formula; space group; theory; remark; result; lab value
TaW; I41/amd, No. 141; DFT-PBE; -; "crystallographic density D_x 17.76 g/cm³; nearest-neighbor distance averaged over all atoms 2.808 Å; unit-cell edge length a 6.483 Å; cell length c 6.490 Å"; -
Li2FeS3; Cm; DFT-PBEsol; -; "crystallographic density D_x 2.508 g/cm³; nearest-neighbor distance averaged over all atoms 2.215 Å; unit-cell edge length a 6.939 Å; unit cell dimension b 12.13 Å; cell length c 5.219 Å; conventional unit cell angle β 90.02 °"; -
ordered Pd2Ge0.75Si0.25; P-6m2, No. 187; DFT-r2SCAN; -; "crystallographic density D_x 10.24 g/cm³; nearest-neighbor distance averaged over all atoms 2.553 Å; unit-cell edge length a 4.233 Å; cell length c 11.47 Å; average first-shell bond length around the Pd site 2.795 Å"; -
ScGaO3; C2/m; DFT-PBE; -; "crystallographic density D_x 4.774 g/cm³; nearest-neighbor distance averaged over all atoms 1.966 Å; unit-cell edge length a 11.17 Å; unit cell dimension b 3.105 Å; cell length c 6.773 Å; conventional unit cell angle β 105.4 °"; -
GePbCSn; Pmm2; DFT-PBEsol; -; "crystallographic density D_x 7.391 g/cm³; nearest-neighbor distance averaged over all atoms 2.349 Å; unit-cell edge length a 3.573 Å; unit cell dimension b 4.244 Å; cell length c 6.083 Å; mean distance between the lead site and the 2 closest atoms 2.390 Å"; -
Co4GeTi; P-6m2, No. 187; DFT-PBE; -; "crystallographic density D_x 8.360 g/cm³; nearest-neighbor distance averaged over all atoms 2.387 Å; unit-cell edge length a 4.049 Å; cell length c 4.984 Å; mean distance between the titanium site and the 11 closest atoms 2.536 Å"; -
isoferroplatinum (FePt3); -; DFT-PBEsol; not the ground state; "crystallographic density D_x 18.55 g/cm³; nearest-neighbor distance averaged over all atoms 2.728 Å; unit-cell edge length a 3.857 Å; mean distance between the iron site and the 12 closest atoms 2.728 Å"; density 18.41 g/cm³ (isoferroplatinum, calculated from X-ray cell), a = 3.866 Å (isoferroplatinum)
layered LiRhO2; R-3m; DFT-PBEsol; -; "crystallographic density D_x 6.322 g/cm³; nearest-neighbor distance averaged over all atoms 2.079 Å; unit-cell edge length a 3.046 Å; cell length c 13.91 Å; mean distance between the rhodium site and the 6 closest atoms 2.050 Å"; a = 3.018, c = 14.2 Å (powder)
Mg2Sn2SiO8; C2/m, No. 12; DFT-PBE; -; "crystallographic density D_x 4.803 g/cm³; nearest-neighbor distance averaged over all atoms 1.932 Å; unit-cell edge length a 12.06 Å; unit cell dimension b 3.088 Å; cell length c 9.763 Å; conventional unit cell angle β 122.8 °"; -
LiSnN; P63mc; DFT-r2SCAN; -; "crystallographic density D_x 5.112 g/cm³; nearest-neighbor distance averaged over all atoms 2.199 Å; unit-cell edge length a 3.245 Å; cell length c 9.949 Å; mean distance between the lithium site and the 3 closest atoms 2.199 Å"; -
EuGe2-type CaSi2; P-3m1; DFT-PBE; -; "crystallographic density D_x 2.471 g/cm³; nearest-neighbor distance averaged over all atoms 2.613 Å; unit-cell edge length a 3.891 Å; cell length c 4.933 Å; mean distance between the calcium site and the 6 closest atoms 3.035 Å"; "a = 3.85, c = 5.2 Å (diffraction); CaSi2 (R-3m): density 2.5 g/cm³ (298 K)"
Bi2MnGeTe5; P3m1, No. 156; rev-vdW-DF2; -; "crystallographic density D_x 7.155 g/cm³; nearest-neighbor distance averaged over all atoms 2.988 Å; unit-cell edge length a 4.297 Å; cell length c 17.17 Å; mean distance between the bismuth site and the 6 closest atoms 3.171 Å"; -